First-principles data

VBr2 (space group P-3m1) / r2SCAN+U+rVV10 / density ρ: 4.56 g cm⁻³ / energy relative to competing phases: -220 meV per atom; vs experimental value: density 4.61 g/cm³ (X-ray density)
WBe₂B₂ (tungsten beryllium boride) (space group No. 139) / DFT (r2SCAN) / net magnetization: 0.0 Bohr magnetons per atom
Sr2Ru2O7 (space group Fd-3m) / DFT (r2SCAN) / formation enthalpy: -1.9 eV atom⁻¹
Be₂MnO₃ (beryllium manganese oxide) (space group No. 9) / r2SCAN+U+rVV10 / volume per atom: 9 Å3/atom
perovskite CaHfO₃ / r2SCAN+rVV10 / volume per atom: 13 Å3/atom
Li2FeMoO6 (space group R3) / DFT (r2SCAN) / density ρ: 4.53 g cm⁻³ / energy relative to competing phases: 104 meV per atom / crystal binding energy relative to isolated atoms: 4.99 eV atom⁻¹
FeNbS3 (space group P21/m) / r2SCAN+rVV10 / highest magnetic moment on any atom: 2.69 Bohr magnetons / spontaneous magnetization: 0.00 T / spin polarization ratio at the Fermi energy (absolute value): 0.0 % / energy gain of the FM state over the most stable alternative spin configuration: -116 meV per magnetic atom
Li-Pt-Tl compound Li₃PtTl (space group No. 160) / DFT (r2SCAN) / formation enthalpy: -0.4 eV atom⁻¹
GdPtSi (gadolinium platinum silicide) (space group No. 194) / DFT (r2SCAN) / density ρ: 10.30 g cm⁻³ / energy relative to competing phases: 28 meV per atom / crystal binding energy relative to isolated atoms: 5.99 eV atom⁻¹ / N(E_F): 0.79 per eV per atom
Li₇B₂ (lithium boride) (space group No. 187) / DFT (r2SCAN) / net magnetization: 0.0 Bohr magnetons per atom
Li₂CrO₄ (lithium chromium oxide) (space group No. 82), no spin / DFT-PBE / density ρ: 2.38 g cm⁻³ / crystal binding energy relative to isolated atoms: 4.87 eV atom⁻¹; vs experimental value: Li2CrO4 (phenacite structure, R-3): density 2.426 g/cm³
chalcopyrite TlAgSe₂ / r2SCAN+rVV10 / density ρ: 6.80 g cm⁻³ / energy relative to competing phases: 25 meV per atom / crystal binding energy relative to isolated atoms: 2.95 eV atom⁻¹ / N(E_F): 0.01 per eV per atom
Mg₂Si (magnesium silicide) (space group No. 157) / DFT-PBE / volume per atom: 19 Å3/atom; vs experimental value: Mg2Si (Fm-3m): volume 21.34 Å³/atom (diffraction)
Ruddlesden-Popper Ba₄Zr₃S₁₀ (space group No. 139) / r2SCAN+rVV10 / formation enthalpy: -2.2 eV atom⁻¹
Cs₂CeF₆ (cesium cerium fluoride) (space group No. 225) / DFT-PBE / net magnetization: 0.0 Bohr magnetons per atom
Ba4CaCdBi4 (space group I222) / DFT-PBEsol / density ρ: 6.40 g cm⁻³